First-principles data

* ScHfCoZn (P4mm, tetragonal): r2SCAN density 8.493 g/cc, mean nearest-neighbor separation 2.762 Å, lattice parameter a 3.223 Å, lattice parameter c 6.544 Å, average of the 13 shortest interatomic distances from the Hf site 2.933 Å
* Ru₂Ta₂C₃ (C2/m, monoclinic): PBEsol calculated electronic band gap 0.00 eV
* LuWO4 (C2/c): r2SCAN electronic density of states near the Fermi level (within about 0.4 eV) 0.444 states/eV per atom
* LaAu₂PdGa₂ (P-3m1, trigonal): PBEsol mean atomic volume 19.4 Å3/atom
* CdZn₄Se₅ (I-4m2, tetragonal): HSE06 ΔEf -0.84 eV/atom
* Zr₄HfWN₆ (C2/m, monoclinic): AM05 electronic density of states near the Fermi level (within about 0.4 eV) 0.325 states/eV per atom
* Ta5VAu2 (P-4m2): PBEsol electronic density of states near the Fermi level (within about 0.2 eV) 1.222 states/eV per atom, spin polarization around the Fermi energy 13.03 %, largest single-site spin moment (m_max) 0.944 μB
* Mg₂GeO₄ (Fd-3m, cubic): PET-OMat-S (machine-learned potential) mean atomic volume 10.4 Å3/atom [measured: volume 10.01 Å³/atom (diffraction)]
* Mn₂CrGeS₆ (R3, rhombohedral), uniaxial ε_[0001] = +4.5%, ε⊥ = 0: PBEsol electronic density of states near the Fermi level (within about 0.2 eV) 0.663 states/eV per atom, spin polarization around the Fermi energy -38.78 %, largest single-site spin moment (m_max) 2.445 μB, energy relative to the unstrained structure 14.41 meV atom⁻¹, uniaxial tensile stress (negative in compression) 5.016 GPa
* POI₃ (Pmn2₁, orthorhombic): rev-vdW-DF2 mean atomic volume 36.6 Å3/atom
* Pb₂YNbO₆ (C2/m, monoclinic), ε_biax = +2.4% in the (001) plane: LDA energy relative to the unstrained structure 9.597 meV atom⁻¹, half-trace of the in-plane stress tensor (compression negative) 4.656 GPa
* BaTaCoO6 (P312), spins 120° spiral: optB86b-vdW net magnetic moment μ 0.00 μB per atom